{"compound": "Ge4SSe2Te", "space_group": "R3m", "system": "chlorine dopant on a selenium site (site 1 of 2), 1/8 substitution", "method": "PBE", "lattice constant a [Å]": 4.003, "lattice constant c [Å]": 41.65, "mean distance from the doped site to its 3 nearest neighbours [Å]": 2.829, "change in volume per atom [%]": 0.879}
{"compound": "NaInSe2", "space_group": "R-3m", "method": "PBEsol", "lattice constant a [Å]": 3.967, "lattice constant c [Å]": 20.87, "lab value": "a = 3.972, c = 20.89 Å (powder, X-ray diffraction)"}
{"compound": "bismuth pentafluoride", "space_group": "I4/m", "method": "PBE+D3(BJ)", "lattice constant a [Å]": 6.630, "lattice constant c [Å]": 4.328, "lab value": "a = 6.581, c = 4.229 Å (diffraction)"}
{"compound": "LiTiO2", "space_group": "I41/amd", "method": "PBE", "lattice constant a [Å]": 4.071, "lattice constant c [Å]": 8.501}
{"compound": "Zn2Hg2S3Se", "space_group": "Pmm2", "method": "PBE", "lattice constant a [Å]": 4.077, "lattice constant b [Å]": 8.104, "lattice constant c [Å]": 5.862}
{"compound": "N2TiZr", "space_group": "R-3m", "system": "lead dopant on a titanium site, 1/7 substitution", "method": "r2SCAN", "lattice constant a [Å]": 3.202, "lattice constant c [Å]": 15.38, "mean distance from the doped site to its 6 nearest neighbours [Å]": 2.434, "change in volume per atom [%]": 5.160}
{"compound": "NbSe4W", "space_group": "Cm", "method": "PBE+D3(BJ)", "lattice constant a [Å]": 12.59, "lattice constant b [Å]": 3.358, "lattice constant c [Å]": 5.815, "density [g/cm³]": 8.108, "mean distance to the nearest neighbour [Å]": 2.546, "β of the conventional cell [°]": 98.95}
{"compound": "Ba2H6Pt", "space_group": "Cmce", "method": "PBEsol", "lattice constant a [Å]": 14.38, "lattice constant b [Å]": 5.879, "lattice constant c [Å]": 5.880, "density [g/cm³]": 6.359, "mean distance to the nearest neighbour [Å]": 2.085, "shortest distance between two atoms [Å]": 1.663}
{"compound": "Ga3As2Bi", "space_group": "P1", "system": "Al substituting for Ga (site 5 of 6), 1 in 12", "method": "PBE", "lattice constant a [Å]": 4.224, "lattice constant b [Å]": 7.361, "lattice constant c [Å]": 11.18, "mean distance from the doped site to its 4 nearest neighbours [Å]": 2.621, "change in volume per atom [%]": -0.097}
{"compound": "Ge7Sn", "space_group": "R3m", "method": "PBEsol", "lattice constant a [Å]": 4.097, "lattice constant c [Å]": 40.23}
{"compound": "AlN4ScY2", "space_group": "R3m", "method": "PBEsol", "lattice constant a [Å]": 3.249, "lattice constant c [Å]": 31.51}
{"compound": "Sn2SSe3", "space_group": "P3m1", "method": "PBE+D3(BJ)", "lattice constant a [Å]": 3.801, "lattice constant c [Å]": 11.90}
{"compound": "FeB-type TiSi", "space_group": "Pnma", "method": "PBE", "lattice constant a [Å]": 6.536, "lattice constant b [Å]": 3.644, "lattice constant c [Å]": 5.008, "lab value": "a = 6.55, b = 3.64, c = 4.99 Å (published cell of synthetic TiSi, on the paper's own axes)"}
{"compound": "C3Ta2Ti", "space_group": "I4/mmm", "system": "niobium dopant on a titanium site, 1/5 substitution", "method": "PBEsol", "lattice constant a [Å]": 3.118, "lattice constant c [Å]": 13.23, "mean distance from the doped site to its 6 nearest neighbours [Å]": 2.225, "change in volume per atom [%]": 0.605}
{"compound": "C5Ge3Si8", "space_group": "P-4", "system": "antimony dopant on a germanium site (site 1 of 2), 1/6 substitution", "method": "PBEsol", "lattice constant a [Å]": 4.862, "lattice constant c [Å]": 9.399, "mean distance from the doped site to its 4 nearest neighbours [Å]": 2.459, "change in volume per atom [%]": 1.261}
{"compound": "HgMg6Sn", "space_group": "P4/mmm", "system": "zinc dopant on a tin site, 1/4 substitution", "method": "PBE", "lattice constant a [Å]": 4.440, "lattice constant c [Å]": 8.883, "mean distance from the doped site to its 12 nearest neighbours [Å]": 3.100, "change in volume per atom [%]": -1.182}
{"compound": "2H-tungsten diselenide", "space_group": "P6_3/mmc", "system": "chlorine dopant on a selenium site, 1/16 substitution", "method": "PBE+D3(BJ)", "lattice constant a [Å]": 3.261}
{"compound": "O3SZn4", "space_group": "P-43m", "system": "nitrogen dopant on an oxygen site, 1/12 substitution", "method": "PBE", "lattice constant a [Å]": 4.817, "mean distance from the doped site to its 4 nearest neighbours [Å]": 1.985, "change in volume per atom [%]": -0.059}
{"compound": "CdInSb2Sr", "space_group": "P3m1", "system": "tin dopant on an antimony site (next to 1 Cd and 3 In), Sn doping level: 16.7%", "method": "r2SCAN", "lattice constant a [Å]": 4.916, "lattice constant c [Å]": 7.605, "mean distance from the doped site to its 4 nearest neighbours [Å]": 2.915, "change in volume per atom [%]": -0.713}
{"compound": "In3Ga3As5Sb", "space_group": "Cm", "method": "PBE", "lattice constant a [Å]": 14.14, "lattice constant b [Å]": 4.258, "lattice constant c [Å]": 12.17}
{"compound": "AgS3Ta", "space_group": "Cmcm", "system": "phosphorus dopant on a sulfur site (4-fold site), P doping level: 5.56%", "method": "PBE", "lattice constant a [Å]": 3.382, "lattice constant b [Å]": 14.35, "lattice constant c [Å]": 7.758, "mean distance from the doped site to its 4 nearest neighbours [Å]": 2.493, "change in volume per atom [%]": -0.382}
{"compound": "grattarolaite (Fe3PO7)", "space_group": "R3m", "method": "PBE", "remark": "not the ground state", "lattice constant a [Å]": 8.158, "lattice constant c [Å]": 6.980, "lab value": "a = 8.006, c = 6.863 Å (rhombohedral, hexagonal setting, 300 K, powder X-ray diffraction)"}
{"compound": "MgGeTi2O6", "space_group": "R3", "method": "PBEsol", "lattice constant a [Å]": 5.146, "lattice constant c [Å]": 14.22}
{"compound": "WMoSe2Te2", "space_group": "P3m1", "system": "I substituting for Te (next to 3 W), 1 in 8", "method": "PBE+D3(BJ)", "lattice constant a [Å]": 3.381, "lattice constant c [Å]": 13.26, "mean distance from the doped site to its 3 nearest neighbours [Å]": 2.760, "change in volume per atom [%]": -0.295}
{"compound": "CuO", "space_group": "P42/mmc", "system": "H substituting for O, 1 in 16", "method": "PBE", "lattice constant a [Å]": 2.934, "lattice constant c [Å]": 5.135, "mean distance from the doped site to its 4 nearest neighbours [Å]": 1.823, "change in volume per atom [%]": -1.292}
{"compound": "BiCl2CuS", "space_group": "Cmcm", "system": "selenium dopant on a sulfur site, 1/6 substitution", "method": "PBE+D3(BJ)", "lattice constant a [Å]": 4.022, "lattice constant b [Å]": 12.57, "lattice constant c [Å]": 8.493, "mean distance from the doped site to its 2 nearest neighbours [Å]": 2.397, "change in volume per atom [%]": 1.285}
{"compound": "HfTaCN", "space_group": "P1", "method": "PBEsol", "lattice constant a [Å]": 3.099, "lattice constant b [Å]": 5.389, "lattice constant c [Å]": 8.210}
{"compound": "NbAsP", "space_group": "Cm", "method": "PBEsol", "lattice constant a [Å]": 9.098, "lattice constant b [Å]": 3.306, "lattice constant c [Å]": 13.39, "density [g/cm³]": 6.607, "mean distance to the nearest neighbour [Å]": 2.514, "β of the conventional cell [°]": 97.02}
{"compound": "SbSe4V", "space_group": "P-6m2", "system": "chlorine dopant on a selenium site (next to 3 Sb), Cl doping level: 25%", "method": "PBE+D3(BJ)", "lattice constant a [Å]": 3.498, "lattice constant c [Å]": 12.76, "mean distance from the doped site to its 3 nearest neighbours [Å]": 2.877, "change in volume per atom [%]": 1.107}
{"compound": "Ge2N8Si3Sn", "space_group": "C2", "system": "indium dopant on a silicon site (site 2 of 2), 1/6 substitution", "method": "r2SCAN", "lattice constant a [Å]": 9.738, "lattice constant b [Å]": 6.860, "lattice constant c [Å]": 6.880, "mean distance from the doped site to its 4 nearest neighbours [Å]": 2.095, "change in volume per atom [%]": 4.695}
{"compound": "PdPtSi2", "space_group": "Pmn2_1", "system": "gold dopant on a palladium site, 1/8 substitution", "method": "PBE", "lattice constant a [Å]": 3.567, "lattice constant b [Å]": 5.677, "lattice constant c [Å]": 6.072, "mean distance from the doped site to its 10 nearest neighbours [Å]": 2.744, "change in volume per atom [%]": 0.980}
{"compound": "orthorhombic CaCl2", "space_group": "Pnnm", "system": "S substituting for Cl, 12.5% S", "method": "PBEsol", "lattice constant a [Å]": 6.049, "lattice constant b [Å]": 6.466, "lattice constant c [Å]": 4.133, "mean distance from the doped site to its 3 nearest neighbours [Å]": 2.783, "change in volume per atom [%]": -1.627}